Crystal; Space group; Case; Functional; Remark; Result; experiment
MnFeCo6; Pmm2; 1 + 1 superlattice; GGA-PBE; doubtful; mean bond length at the Mn site for 12-fold coordination 2.484 Å; -
trigonal CdZn3SeSTe2; P3m1; 1:1 superlattice; B3LYP; -; calculated VBM–CBM gap 1.01 eV; -
trigonal YAl2SiGe; P-3m1; 2:2 superlattice; GGA-PBE; -; D(E) averaged from about 0.4 eV below to about 0.4 eV above E_F 0.288 states/eV per atom; -
tetragonal CsSnBrICl; P4/mmm; 1:1 superlattice; LAK; doubtful: it includes the strain energy of another functional's geometry; E_f -1.39 eV atom⁻¹; -
wurtzite GaP; P6_3mc; -; GFN1-xTB (tight binding); -; atomic volume 22.5 Å³/atom; GaP (F-43m): volume = 20.24 Å³/atom (diffraction)
CrPI; -; free-standing 2D crystal, bilayer, 0° twist, P at the hollow site; DFT-LDA; doubtful; workfunction 4.36 eV; -
trigonal RuRhCo2; P3m1; -; GGA-PBEsol; -; atomic volume 12.0 Å³/atom; -
tetragonal NaMgSb; P4/nmm; -; PET-MAD-S 1.6 (machine-learned potential); -; E_f -0.67 eV atom⁻¹; -
orthorhombic CsLaZr2O6; Amm2; -; r²SCAN; -; atomic volume 14.7 Å³/atom; -
orthorhombic TaVCo6; Cmme; 2:2 superlattice; GGA-PBEsol; -; mean bond length at the Ta site for 12-fold coordination 2.537 Å; -
hexagonal Zr2SO; P-6m2; -; MACE-MPA-0+D3(BJ) (machine-learned potential); -; "shear modulus (VRH average) 27.03 GPa; Young's modulus (Voigt–Reuss–Hill average) 75.97 GPa; elastic stiffness c11 198.2 GPa; elastic stiffness c12 78.75 GPa; elastic stiffness c13 92.00 GPa; elastic stiffness c33 312.5 GPa"; -
Heusler Co2MnTi; Fm-3m; -; PW91; doubtful: it includes the strain energy of another functional's geometry; E_f -0.29 eV atom⁻¹; -
orthorhombic Nb2AsP; Pmm2; 1:1 superlattice; GGA-PBEsol; -; mean bond length at the As site for 6-fold coordination 2.590 Å; -
In2Al2SbAsP2; Pmm2; 1 + 1 superlattice; GGA-PBEsol; -; electron effective mass m* 0.09 m0; -
trigonal ZrWN2; P-3m1; -; SevenNet-0 (machine-learned potential); -; "elastic stiffness c44 62.85 GPa; frequency of the highest optical mode at Γ in the computed cell 609.7 cm-1; ν_H 0.386; isotropic aggregate V_P 6.570 km s⁻¹; transverse acoustic velocity v_T in polycrystalline form 2.827 km s⁻¹; θ_D^el 428.3 K"; -
trigonal ZrTiNbN3; P3m1; -; LDA (VWN); -; calculated VBM–CBM gap 0.00 eV; -